First-principles data

Crystal; Space group; System; Theory; Remark; Result; expt.
Pb2SeTe; R-3m; at a pressure of 1 GPa; DFT-PBEsol; -; lowest zone-center optical phonon frequency (negative if imaginary) 54.90 1/cm; -
YCo6Ge6; P6/mmm; -; PET-OMat-S (machine-learned potential); -; formation energy -0.3 eV/atom; -
SiO2 (silica); P6222; -; DFT-PBE; doubtful: it includes the strain energy of another functional's geometry; total energy with respect to the Pccn structure -5.02 meV/atom; -
cubic perovskite potassium tantalate; -; +3% strain along the [110] axis, no transverse cell relaxation; MACE-MPA-0+D3(BJ) (machine-learned potential); -; "strain-induced change in total energy 11.31 meV/atom; σ (uniaxial, tension positive) 9.171 GPa"; -
Sr3MgNi4O8; Pmmm; -; PBE+U; -; maximum site-projected spin moment 1.720 μB; -
α-bismuth triborate; -; -; MACE-MPA-0 (machine-learned potential); without LO-TO splitting; ω_max(Γ) 1376 1/cm; highest zone-centre phonon = 1484 cm⁻¹ (single crystal, 300 K, polarized infrared reflectivity)
TaSiC2; P-4m2; -; DFT-PBE; -; Debye temperature derived from elastic moduli 406.5 K; -
LaLuAl2O6; P4/mmm; at a pressure of 10 GPa; r2SCAN+rVV10; -; electron effective mass m* 0.49 m_0; -